Simulation summary

We ran PBEsol on InB₂P₃ (Cmcm) and found that its atomic volume is 18.6 A^3/atom.

When HgCdSeTe (Pmm2) (-3% biaxial strain in the (010) plane) is calculated with PET-MAD-S 1.6 (machine-learned potential), the atomic volume is 31.3 A^3/atom.

We ran r2SCAN+D3(BJ) on ordered In₀.₅Ga₀.₅Se₀.₇₅Te₀.₂₅ (P3m1) and found that its atomic volume is 28.5 A^3/atom.

We ran PBEsol on Ta3Nb2VN6 (P-6) (-0.5% uniaxial strain along [0001]) and found that its atomic volume is 10.9 A^3/atom.

When In2AlN3 (P3m1) (-2% biaxial strain in the (0001) plane) is calculated with PBEsol+D3, the atomic volume is 13.5 A^3/atom.

We ran PBE on ordered Zr₀.₅Ti₀.₅S₂ (P4/nbm) (Pban symmetry before relaxation) and found that its atomic volume is 19.8 A^3/atom.

When pseudocubic CdIn₂Se₄ is calculated with PET-OMAD-S+D3(BJ) (machine-learned potential), the atomic volume is 26.9 A^3/atom.

We ran vdW-DF-C09 on the lithium molybdenum telluride LiMo₃Te₆ (P3̄m1) and found that its atomic volume is 23.6 A^3/atom.

We ran vdW-DF-cx on GeBi2Sb2I2 (R-3m) and found that its atomic volume is 33.4 A^3/atom.

When the zinc oxide ZnO (P4/mmm) (ε_biax = -2.4% in the (001) plane) is calculated with LDA, the atomic volume is 12.5 A^3/atom. Measurements on unstrained ZnO (P63mc) find a volume of 11.90 Å³/atom (293 K, diffraction).

We ran PBEsol on Mg₂SO (P4/mmm) (ε_biax = -1% in the (001) plane) and found that its atomic volume is 13.6 A^3/atom.

We ran SevenNet-0 (machine-learned potential) on the barium lead zirconium oxide BaPbZr₂O₆ (Pmm2) and found that its atomic volume is 15.3 A^3/atom.

When w-BN (P6₃mc) (under uniaxial strain of +1.5% in the [0001] direction) is calculated with MACE-MPA-0+D3(BJ) (machine-learned potential), the atomic volume is 5.8 A^3/atom. Experimentally, unstrained BN (F-43m) has a volume of 5.91 Å³/atom (diffraction).

When ordered Hf₀.₇₅Zr₀.₂₅O₂ (Amm2) (under uniaxial strain of -1% in the [001] direction) is calculated with PET-OMAD-S (machine-learned potential), the atomic volume is 10.8 A^3/atom.

We ran r2SCAN on B2 MgAu and found that its atomic volume is 17.4 A^3/atom. When it is measured, the volume is 17.31 Å³/atom (diffraction).

We ran PBE on YF3 (Fm-3m) and found that its atomic volume is 10.8 A^3/atom. Experimentally, YF3 (Pnma) has a volume of 11.95 Å³/atom (diffraction).

We ran SevenNet-l3i5 (machine-learned potential) on Hg₂Zn₅S₆Se (R3m) and found that its atomic volume is 22.5 A^3/atom.

When AlB₂N₃ (C2/m) (P = 1 GPa) is calculated with LDA, the atomic volume is 9.5 A^3/atom.

We ran r2SCAN on NbWGeSi₃ (Cm) and found that its atomic volume is 14.4 A^3/atom.

We ran PBE on the tungsten nitride WN (F4̄3m) (P = 8 GPa) and found that its atomic volume is 12.3 A^3/atom. In the lab, WN (P-6m2) at ambient pressure shows a volume of 10.23 Å³/atom (diffraction).

When InGa2As3 (P63mc) is calculated with PBEsol+D3, the atomic volume is 24.6 A^3/atom.

When the ruthenium iridium nickel silicide RuIr₃Ni₂Si₃ (P3m1) is calculated with PBEsol, the atomic volume is 14.1 A^3/atom.

We ran LDA on AuCuSn2 (P-3m1) (-1.5% uniaxial strain along [0001]) and found that its atomic volume is 19.7 A^3/atom.

When the europium platinum carbide Eu₃Pt₇C₂ (R3̄m) is calculated with PBE+U, the atomic volume is 17.4 A^3/atom.